[PBEsol, Reuss's bound at 300 K] Ba2Pd4GaSn (Pmm2): Reuss-averaged bulk modulus at 300 K (PBEsol) = 51.4 GPa
[r²SCAN+U] CsNiFeF6 (P-4m2): theoretical density = 4.27 g/cc, ΔE vs. competing phases = 21 meV atom⁻¹
[diffusion Monte Carlo on cohesion (with LDA's fixed nodes, against r²SCAN)] cubic antiperovskite Ca3SbN: diffusion Monte Carlo correction to the cohesive energy = -0.19 eV atom⁻¹
[r²SCAN+U] FeZrF6 (P-1) (remark: the magnetic order is undecided): highest magnetic moment on any atom = 3.48 Bohr magnetons, saturation magnetization = 0.38 T, energetic preference for ferromagnetism over the lowest-lying alternative ordering = 0.0 meV per magnetic atom
[r²SCAN] Li2MgTa2O7 (lithium magnesium tantalum oxide) (Cm, monoclinic): theoretical density = 6.43 g/cc, ΔE vs. competing phases = 49 meV atom⁻¹, cohesive energy (E_coh) = 6.29 eV atom⁻¹
[r²SCAN] Y2AgF7 (R-3m): formation energy from the elements = -3.76 eV atom⁻¹
[r²SCAN] LuPb3 intermetallic (I4/mmm, tetragonal): magnetic moment = 0.00 μ_B/atom
[r²SCAN] LiSiBO4 (I-4, tetragonal): formation energy from the elements = -2.78 eV atom⁻¹
[HSEsol] CsSb (cesium antimonide) (P3121, trigonal): calculated band-gap energy = 1.47 eV; vs experiment: CsSb (P212121): band gap = 0.8 eV
[spin-polarised G₀W₀@HSE06] cubic CsFeO2: separation between the conduction band edge and the lowest unoccupied d level in G₀W₀ starting from HSE06 = 0.35 eV
[HSEsol] Cs2RbI3 (cesium rubidium iodide) (P63/mcm, hexagonal): formation energy from the elements = -1.65 eV atom⁻¹
[r²SCAN+U] RbCr2O4 (P21/m): theoretical density = 4.30 g/cc, ΔE vs. competing phases = 51 meV atom⁻¹, Fermi-level density of states = 0.46 per eV per atom
[r²SCAN+rVV10] Bi8B27O36F9 (P1, triclinic): volume = 13.3 Å³ per atom
[r²SCAN] Cs2AgFeF6 (cesium silver iron fluoride) (Fm-3m, cubic): highest magnetic moment on any atom = 4.01 Bohr magnetons, saturation magnetization = 0.00 T, energetic preference for ferromagnetism over the lowest-lying alternative ordering = -7 meV per magnetic atom
[r²SCAN] MgCrF6 (magnesium chromium fluoride) (R-3, rhombohedral): formation energy from the elements = -3.17 eV atom⁻¹
[GGA-PBE] Rb2HgO2 (rubidium mercury oxide) (I4/mmm, tetragonal): theoretical density = 5.19 g/cc, cohesive energy (E_coh) = 2.64 eV atom⁻¹
[GGA-PBE] LaAu2 intermetallic (P6/mmm, hexagonal): theoretical density = 11.96 g/cc, cohesive energy (E_coh) = 4.26 eV atom⁻¹, Fermi-level density of states = 0.80 per eV per atom
[r²SCAN] BaMg2Cd6 intermetallic (R-3m, rhombohedral): theoretical density = 6.28 g/cc, ΔE vs. competing phases = 45 meV atom⁻¹, cohesive energy (E_coh) = 1.51 eV atom⁻¹, Fermi-level density of states = 0.40 per eV per atom
[r²SCAN] Ca6NiZnSn (Immm): volume = 29.4 Å³ per atom
[r²SCAN] SrMg4S5 (strontium magnesium sulfide) (R-3m, rhombohedral): theoretical density = 2.95 g/cc, ΔE vs. competing phases = 58 meV atom⁻¹, cohesive energy (E_coh) = 4.12 eV atom⁻¹
[r²SCAN+U] CrF3 (chromium fluoride) (R-3, rhombohedral): theoretical density = 3.46 g/cc, ΔE vs. competing phases = 92 meV atom⁻¹; vs experiment: CrF3 (R-3c): density = 3.8 g/cm³ (288 to 298 K)
[r²SCAN] PrCo2Ni3 (Pmma): theoretical density = 8.48 g/cc, ΔE vs. competing phases = 80 meV atom⁻¹, Fermi-level density of states = 0.63 per eV per atom
[r²SCAN] MoFe3B2 (Fmm2): theoretical density = 7.89 g/cc, ΔE vs. competing phases = 159 meV atom⁻¹, cohesive energy (E_coh) = 5.49 eV atom⁻¹, Fermi-level density of states = 0.47 per eV per atom
[r²SCAN] Fe2MnSb (iron manganese antimonide) (Fm-3m, cubic): volume = 13.9 Å³ per atom
[r²SCAN] NaSiBO4 (I-4, tetragonal), NSP calculation: volume = 10.7 Å³ per atom; vs experiment: NaSiBO4 (P63): volume = 10.25 Å³/atom (diffraction)
[r²SCAN] VCr3 (Fm-3m): highest magnetic moment on any atom = 2.29 Bohr magnetons, saturation magnetization = 0.11 T, abs(P(EF)) = 57 %, energetic preference for ferromagnetism over the lowest-lying alternative ordering = -93 meV per magnetic atom
[r²SCAN] RbIr2Si2 (rubidium iridium silicide) (I4/mmm, tetragonal): calculated band-gap energy = 0.00 eV
[r²SCAN+U] LiHgMoF6 (lithium mercury molybdenum fluoride) (P-31c, trigonal): calculated Eg (direct) = 1.71 eV
[r²SCAN+U] K2ZnCoF6 (potassium zinc cobalt fluoride) (P4/mmm, tetragonal): highest magnetic moment on any atom = 2.63 Bohr magnetons, saturation magnetization = 0.00 T, energetic preference for ferromagnetism over the lowest-lying alternative ordering = -35 meV per magnetic atom
[r²SCAN+U] CsO (cesium oxide) (I4/mmm, tetragonal): volume = 28.4 Å³ per atom; vs experiment: CsO (Immm): volume = 26.11 Å³/atom (diffraction)
[HSE] TeO2 (P-421c): calculated Eg (direct) = 4.75 eV, calculated fundamental gap including spin–orbit effects = 4.59 eV, theoretical density = 5.12 g/cc, ΔE vs. competing phases = 24 meV atom⁻¹; vs experiment: TeO2 (alpha-TeO2 (paratellurite), P41212): smallest direct gap = 3.79 eV (powder, diffuse reflectance spectroscopy); TeO2 (amorphous): optical gap = 3.44 eV; TeO2 (paratellurite, P41212): density = 6 g/cm³ (293 K)
[rev-vdW-DF2] YOBr (Pmmn, orthorhombic): formation energy from the elements = -3.01 eV atom⁻¹